Calculated properties

Calculations on NiCN2 (R-3m) with GAM yield a cell volume per atom of 10.5 Å³ per atom. Experimentally, NiCN2 (P63/mmc) has a volume of 9.98 Å³/atom (293 K, diffraction).
With AM05, we obtain for rhombohedral BaPdCuGa (R3m) ((0001)-plane biaxial strain: +3%) a cell volume per atom of 23.8 Å³ per atom.
With r2SCAN+SOC, we obtain for In2Sc2Zr (I4/mmm) a cell volume per atom of 23.5 Å³ per atom.
Calculations on diamond-cubic germanium with DFT-LDA yield a cell volume per atom of 22.3 Å³ per atom. Experiment gives Ge (Fd-3m) a volume of 22.64 Å³/atom (298 K, diffraction).
Calculations on CsTl2TaO4 (Cm) with HSE06 hybrid DFT yield a cell volume per atom of 24.4 Å³ per atom.
With MACE-MPA-0+D3(BJ) (machine-learned potential), we obtain for tetragonal SrCaSb (I4/mmm) a cell volume per atom of 33.2 Å³ per atom.
With HSEsol, we obtain for monoclinic Ga3AlAsSb2P (Pm) a cell volume per atom of 24.4 Å³ per atom.
Calculations on orthorhombic Ta2TiMoSi4 (Pmm2) with OFR2 yield a cell volume per atom of 15.2 Å³ per atom.
With DFT (PBEsol), we obtain for orthorhombic In2SeS (Pmn2_1) (remark: doubtful: it relaxed to a cell whose proportions differ from the given one's by over 8%) a cell volume per atom of 24.4 Å³ per atom.
Calculations on LaTaAs2 (R-3m) with HSE06 hybrid DFT yield a cell volume per atom of 22.3 Å³ per atom.
With rev-vdW-DF2, we obtain for rhombohedral silicon phosphide (SiP) (R3m) a cell volume per atom of 20.3 Å³ per atom. Experimentally, SiP (Cmc21) has a volume of 20.64 Å³/atom (293 K, diffraction).
Calculations on tetragonal Ca2OPo (P4/nmm) with DFT (PBEsol) yield a cell volume per atom of 23.2 Å³ per atom.
With DFT (PBEsol), we obtain for monoclinic W2MoC2Si (Cm) a cell volume per atom of 11.8 Å³ per atom.
With BEEF-vdW, we obtain for orthorhombic Ti3Mn (Immm) (at 4.5 gigapascals) a cell volume per atom of 14.8 Å³ per atom.
With SevenNet-0+D3(BJ) (machine-learned potential), we obtain for tetragonal Ba2HfS4 (I4/mmm) a cell volume per atom of 27.2 Å³ per atom.
Calculations on rhombohedral CaCd2ZnTe4 (R3m) with BEEF-vdW yield a cell volume per atom of 37.4 Å³ per atom.
Calculations on Ca3Y (Pm-3m) with rev-vdW-DF2 yield a cell volume per atom of 37.9 Å³ per atom.
Calculations on cubic cesium hexafluorotitanate (Cs2TiF6) (Fm-3m) with SCAN yield a cell volume per atom of 20.0 Å³ per atom. As measured, Cs2TiF6 (P-3m1) has a volume of 18.59 Å³/atom (295 K, diffraction).
Calculations on cubic BaSrMgMoO6 (F-43m) (at 10 gigapascals) with DFT (PBEsol) yield a cell volume per atom of 11.9 Å³ per atom.
With PET-OMAD-S (machine-learned potential), we obtain for CsKBrI (R3m) a cell volume per atom of 44.4 Å³ per atom.
Calculations on trigonal NbTaSi2C4 (P3m1) ([11-20] axis strained uniaxially by -1.6%) with DFT (PBEsol) yield a cell volume per atom of 12.1 Å³ per atom.
Calculations on hexagonal MoGaB4 (P6/mmm) with rSCAN yield a cell volume per atom of 9.4 Å³ per atom.
With DFT (PBEsol), we obtain for tetragonal silver ferrite (AgFeO2) (I-42d) a cell volume per atom of 13.2 Å³ per atom. Measurements on AgFeO2 (R-3m) find a volume of 12.39 Å³/atom (diffraction).
With r2SCAN+rVV10, we obtain for cubic gallium antimonide a cell volume per atom of 28.5 Å³ per atom.
Calculations on orthorhombic Sc5SbP4 (Immm) with MACE-MPA-0 (machine-learned potential) yield a cell volume per atom of 20.1 Å³ per atom.
Calculations on tetragonal YScCuAg (P4mm) with r2SCAN meta-GGA yield a cell volume per atom of 20.2 Å³ per atom.
Calculations on ZnHg2Te3 (I212121) with Stillinger-Weber (force field) yield a cell volume per atom of 30.0 Å³ per atom.
With HSE06 hybrid DFT, we obtain for half-Heusler ZrNiGe (F-43m) ((001)-plane biaxial strain: +3%) a cell volume per atom of 17.3 Å³ per atom.
Calculations on CrB-type NbB (Cmcm) with r2SCAN+SOC yield a cell volume per atom of 11.4 Å³ per atom. In the lab, it shows a volume of 11.39 Å³/atom (diffraction).
With r2SCAN+D3(BJ), we obtain for TiS3 (Cmcm) (-1.5% biaxial strain in the (010) plane) a cell volume per atom of 18.2 Å³ per atom. In experiments on unstrained TiS3 (P21/m), the volume is 18.12 Å³/atom (293 K, diffraction).
Calculations on TaRu2 (P-6m2) with DFT-LDA yield a cell volume per atom of 14.5 Å³ per atom.
Calculations on orthorhombic yttrium scandate (YScO3) (Imma) with DFT-LDA yield a cell volume per atom of 12.0 Å³ per atom.